DFT results

Formula	Theory	Formation energy [eV per atom]	experimental value
beta-lithium aluminide	PBE0	-0.23	formation enthalpy = -48.6 kJ/mol (experimental value quoted from Barin's thermochemical tables)